Simulation summary

DFT-PBEsol run on trigonal K₂PbSnBi₂ (P3m1, No. 156) finished: lattice constant a = 4.542 Å, lattice constant c = 12.88 Å, density = 5.934 g/cm³, mean distance to the nearest neighbour = 3.200 Å
r²SCAN+D3(BJ) run on monoclinic ordered In₁.₅Al₀.₅S₃ (Cm, No. 8) finished: lattice constant a = 6.578 Å, lattice constant b = 3.760 Å, lattice constant c = 18.25 Å, density = 4.176 g/cm³, mean distance to the nearest neighbour = 2.429 Å, β of the conventional cell = 96.67 °
r²SCAN+D3(BJ) run on trigonal ZrSn₂S₃Se₃ (P3m1, No. 156), +1% biaxial strain parallel to (0001) finished: lattice constant a = 3.782 Å, lattice constant c = 18.08 Å, density = 4.906 g/cm³, mean distance to the nearest neighbour = 2.641 Å, shortest distance from Se to its first shell of neighbours = 2.694 Å, longest distance from Se to its first shell of neighbours = 2.699 Å
DFT-r2SCAN run on cubic CaAlF₆ (Fm3̄m, No. 225), uniaxial [111] strain of +0.75% finished: lattice constant a = 8.074 Å, density = 2.285 g/cm³, mean distance to the nearest neighbour = 1.849 Å, shortest distance from Ca to its first shell of neighbours = 2.245 Å, longest distance from Ca to its first shell of neighbours = 2.245 Å, mean transverse strain = -0.337 %
r²SCAN+rVV10 run on Ti4S5Te3 (P3m1) finished: lattice constant a = 3.530 Å, lattice constant c = 25.07 Å, density = 4.509 g/cm³, mean distance to the nearest neighbour = 2.536 Å
DFT-HSE06 run on monoclinic Mg₃ZnSeTe₃ (Cm, No. 8) finished: lattice constant a = 14.69 Å, lattice constant b = 4.422 Å, lattice constant c = 7.664 Å, density = 4.061 g/cm³, mean distance to the nearest neighbour = 2.644 Å, β of the conventional cell = 99.75 °
DFT-PBEsol run on trigonal CaMg₂Sb₂ (P3̄m1, No. 164), at 8 gigapascals finished: lattice constant a = 4.458 Å, lattice constant c = 7.029 Å, density = 4.561 g/cm³, mean distance to the nearest neighbour = 2.802 Å, shortest distance from Mg to its first shell of neighbours = 2.739 Å, longest distance from Mg to its first shell of neighbours = 2.804 Å; vs lab value: CaMg2Sb2 (Al2CaSi2 type, P-3m1) at ambient pressure: a = 4.66, c = 7.58 Å (X-ray diffraction), density = 3.95 g/cm³ (direct density measurement)
DFT-PBEsol run on Ca3NSb (Pm-3m) finished: lattice constant a = 4.801 Å, density = 3.841 g/cm³, mean distance to the nearest neighbour = 2.600 Å, shortest distance from Ca to its first shell of neighbours = 2.401 Å, longest distance from Ca to its first shell of neighbours = 2.401 Å; vs lab value: a = 4.854 Å (diffraction)
DFT-r2SCAN run on tetragonal PtAu (P4/nmm, No. 129) finished: lattice constant a = 2.818 Å, lattice constant c = 8.235 Å, density = 19.91 g/cm³, mean distance to the nearest neighbour = 2.801 Å
DFT-r2SCAN run on CsRb2MgBr5 (Immm), -1.5% biaxial strain in the (100) plane finished: lattice constant a = 5.327 Å, lattice constant b = 7.822 Å, lattice constant c = 15.78 Å, density = 3.675 g/cm³, mean distance to the nearest neighbour = 2.948 Å, shortest distance from Cs to its first shell of neighbours = 3.861 Å
DFT-HSE06 run on Sc2FeRuIn2 (Amm2), +2.4% uniaxial strain along [100] finished: lattice constant a = 4.779 Å, lattice constant b = 4.672 Å, lattice constant c = 9.601 Å, density = 7.382 g/cm³, mean distance to the nearest neighbour = 2.732 Å, shortest distance from Ru to its first shell of neighbours = 2.700 Å
DFT-r2SCAN run on rhombohedral Ta₂BeNb₃ (R3̄m, No. 166) finished: lattice constant a = 5.219 Å, lattice constant c = 12.90 Å, density = 10.64 g/cm³, mean distance to the nearest neighbour = 2.749 Å